DFT results

Within HSE06 hybrid DFT, monoclinic Al3GaO6 [No. 7] (-2% uniaxial strain along [010]) is found to have a calculated E_g (direct) of 6.407 eV. As measured, Al3GaO6 (alloy, R-3c) has a band gap of 7.88 eV (film, XPS energy-loss onset). Ga6P2As3Sb [P-4m2] was studied in GFN1-xTB (tight binding), where its lowest zone-center optical phonon frequency (negative if imaginary) equals 30.67 1/cm. Within HSE06 hybrid DFT, hexagonal AuIrO2 [No. 194] is found to have a crystal density of 13.40 g cm⁻³, a mean nearest-neighbour distance of 2.057 Å, an a-axis length of 3.171 Å and an average nearest-neighbor distance at the 6-coordinate Ir site of 2.057 Å. tetragonal Y4AuZn [No. 123] was studied in HSE06 hybrid DFT, where its volume equals 27.3 Å³ per atom.